Computed values

* Ga5AlP4As2 (P3m1), +2% uniaxial strain along [11-20], other dimensions held: PET-OMat-S (machine-learned potential) minimum optical phonon frequency ω_min at the Γ point (imaginary modes negative) 40.43 cm⁻¹
* Ir₂TaSc (Cmmm, No. 65): rev-vdW-DF2 density of electronic states g(E) within roughly 0.2 eV on either side of the Fermi level 0.748 states/eV per atom, ⟨v_F⟩ 4.397 10⁵ m/s
* Ca₃GeO₅ (P4̄3m, No. 215): rigid-ion Morse (force field) minimum optical phonon frequency ω_min at the Γ point (imaginary modes negative) 136.5 cm⁻¹
* ScCdInO4 (R3m): PBEsol minimum optical phonon frequency ω_min at the Γ point (imaginary modes negative) 55.63 cm⁻¹
* Al₄N₂PSb (Pm, No. 6): HSE12 density of electronic states g(E) within roughly 0.2 eV on either side of the Fermi level 0.091 states/eV per atom
* ZnCd₂O₃ (Cc, No. 9): PBEsol+D3(BJ) (remark: doubtful: it includes the strain energy of another functional's geometry) ΔH_f -1.1 eV/atom
* AlGa₂P₃ (I4̄m2, No. 119), +1% biaxial strain parallel to (001): PET-OMat-S (machine-learned potential) V/N 21 A^3/atom
* Al₂Ta₃Si₄ (C2, No. 5): TM density of electronic states g(E) within roughly 0.2 eV on either side of the Fermi level 0.198 states/eV per atom
* MgNaSb (F4̄3m, No. 216): MACE-MPA-0 (machine-learned potential) ΔH_f -0.4 eV/atom
* PtCoNbSi₂ (I4̄m2, No. 119): r²SCAN+rVV10 (remark: doubtful: it includes the strain energy of another functional's geometry) ΔH_f -0.5 eV/atom
* In3BAs3Sb (Pm): HSE06 ΔH_f 0.0 eV/atom
* InZnLaSr (F4̄3m, No. 216), in the CaLaZnIn lattice: PBEsol density of electronic states g(E) within roughly 0.2 eV on either side of the Fermi level 0.797 states/eV per atom, ⟨v_F⟩ 2.828 10⁵ m/s, polarization-averaged intraband plasma energy 2.442 eV, directionally averaged resistivity–mean free path product 30.09 10⁻¹⁶ Ω m²
* 3R-gallium(II) selenide, [11̄00] axis strained uniaxially by +0.8%: HSE06+D3 theoretical minimum direct band gap 1.823 eV; vs measured: unstrained GaSe (R3m): band gap = 2.0 eV
* AlGa₃P₂Sb₂ (P3m1, No. 156): PBEsol elastic stiffness c33 144.3 GPa, elastic stiffness c44 28.75 GPa, ν (Hill average) 0.265, empirically estimated Vickers hardness 5.286 GPa, longitudinal wave velocity of the polycrystalline aggregate 4.866 km s⁻¹, aggregate shear-wave velocity V_S 2.751 km s⁻¹
* SnRhTi (P6₃/mmc, No. 194), in the TiRhGe lattice: r2SCAN average nearest-neighbour interatomic distance 2.567 angstrom, average distance from the Sn site to its 11 nearest neighbors 2.723 angstrom
* MoV₃Si₂ (Cmmm, No. 65), in the Ti₃MoSi₂ lattice: mBEEF density of electronic states g(E) within roughly 0.2 eV on either side of the Fermi level 0.920 states/eV per atom
* gamma-cesium lead triiodide, -1% biaxial strain parallel to (001): optPBE-vdW theoretical minimum direct band gap 2.581 eV
* La₂NSeF (C2/m, No. 12): PET-MAD-S 1.6 (machine-learned potential) B_0 62 GPa
* SnV₂ (I4/mmm, No. 139): HSE06 density of electronic states g(E) within roughly 0.2 eV on either side of the Fermi level 0.440 states/eV per atom, ⟨v_F⟩ 4.815 10⁵ m/s
* Ga₂CuAgTe₃S (Cm, No. 8): HSE06 theoretical minimum direct band gap 0.609 eV
* InAuPt₂ (P4/mmm, No. 123): MS1 density of electronic states g(E) within roughly 0.2 eV on either side of the Fermi level 0.160 states/eV per atom, ⟨v_F⟩ 5.236 10⁵ m/s
* GaIn₃As₃Sb (R3m, No. 160): r2SCAN ΔH_f -0.4 eV/atom
* SiH3I (Pmn21), at 3 GPa: rVV10 theoretical bandgap 2.3 eV
* AlMnW (I4mm, No. 107), in the CrMnAl lattice: PBEsol minimum optical phonon frequency ω_min at the Γ point (imaginary modes negative) 273.2 cm⁻¹
* Mn₄Fe (I4/m, No. 87): RPA@PBEsol (remark: not the ground state; doubtful: it includes the strain energy of another functional's geometry) ΔH_f 0.1 eV/atom
* GePbCSn (P4̄m2, No. 115): MACE-MPA-0 (machine-learned potential) (remark: without LO-TO splitting) highest optical phonon frequency at Γ 392 cm⁻¹
* MnMg₄Se₂Te₃ (Imm2, No. 44): PBEsol (remark: not the ground state; without LO-TO splitting) highest optical phonon frequency at Γ 297 cm⁻¹
* ordered In₁.₅Al₀.₅S₃ (Cm, No. 8), +3.6% [100]/[010] shear strain: HSE06+D3(BJ) (remark: without LO-TO splitting) highest optical phonon frequency at Γ 556 cm⁻¹
* CoSc₄ (I4/m, No. 87), +0.5% biaxial strain parallel to (100): r2SCAN lattice parameter c 3.239 angstrom, crystallographic density D_x 3.784 g/cm3, average nearest-neighbour interatomic distance 2.694 angstrom, minimum first-shell distance around Co 2.684 angstrom, largest Co–ligand distance in the first coordination shell 2.709 angstrom, out-of-plane strain normal to (100) -0.726 %
* AuK₃RbICl₂ (Pm, No. 6): PBEsol average ε_∞ 2.942, direction-averaged n(0) 1.715
* TaLiO₂ (P6₃/mmc, No. 194): PBEsol conduction-band effective mass 1.40 m₀
* CdKClBr₂ (P2₁/m, No. 11): PBEsol ΔH_f -1.4 eV/atom